Calculated properties

Formula & Symmetry & lab value & Functional & Formation energy [eV/atom] \\
\hline
Zr₂RhIrGeTe & Pmm2 & - & r2SCAN & -1.0 \\
ZnWO₃F₂ & C2/m & - & r2SCANh & -2.4 \\
Cs₂Zn₃Se₄ & Ibam & - & HSE06 & -1.1 \\
MgHg₃Se₄ & P-43m & - & r2SCAN+rVV10 & -0.5 \\
LiPd₂Al₄ & Fd-3m & - & r2SCAN & -0.7 \\
SrCaVMoO₆ & P2₁ & - & r2SCAN & -2.8 \\
Zn₂AuAlTe₄ & I-42m & - & r2SCAN & -0.5 \\
ErOCl & R-3m & formation enthalpy -1003 kJ/mol (powder, 298 K, oxide melt drop solution calorimetry) & r2SCAN+rVV10 & -3.6 \\
BiGeTe₃ & R-3 & - & HSE06 & -0.2 \\
CaPt3S4 & Pm-3n & - & r2SCAN & -1.0 \\
tetragonal Ba₂YCu₃O₆ & P4/mmm & - & r2SCAN+U & -2.2 \\
CuFeSe₂ (copper iron selenide) & P-42m & - & r2SCAN & -0.4 \\
Ta4W3 & P6/mmm & - & r2SCAN & 0.0 \\
La₂TiNbO₃N₃ & R3 & - & r2SCAN & -2.6 \\
CaCu2O4 & I41/a & - & r2SCANh & -1.5 \\
Na₁₄Ho₁₃F₅₃ & P1 & - & r2SCAN0 & -4.1 \\
CaNb2CN2 & P63/mmc & - & r2SCAN & -1.0 \\
MgCr2O4 & Fd-3m & formation enthalpy -1771.1 kJ/mol, or -2.6223 eV/atom (spinel, 298 K) & r2SCAN+U & -2.6 \\
MgZnSe2 & R3m & - & r2SCAN+rVV10 & -1.1 \\
CsAu (cesium auride) & P6₃/mmc & - & r2SCAN+rVV10 & -0.3 \\
NbSI₂ & P1 & - & r2SCAN+rVV10 & -0.7 \\
PaAu₂Sn & Fm-3m & - & PBEsol & -0.4 \\
Y₇ScO₁₂ & C2/c & - & r2SCAN & -3.9 \\
YCo₃O₆ & Pnma & - & r2SCAN & -2.0 \\
Rb2BiTaO6 & Fm-3m & - & HSE06 & -1.8 \\
BeCo2O4 & Fd-3m & - & r2SCAN+U & -1.7 \\
Hf₃Be₂C₄ & R-3m & - & r2SCAN & -0.8 \\
Hg2WO4 & C2/c & Hg2WO4 (phase not stated): formation enthalpy -958 kJ/mol (298 K) & HSE06 & -1.4 \\
ZrNb₁₀N & P4/nmm & - & r2SCAN & -0.3 \\
Sn3Ge & P-4m2 & - & r2SCAN & 0.0 \\
KLi₇(O₂)₄ & P-3m1 & - & r2SCAN & -1.5 \\
TbCu₂Al & Fm-3m & - & r2SCAN & -0.4 \\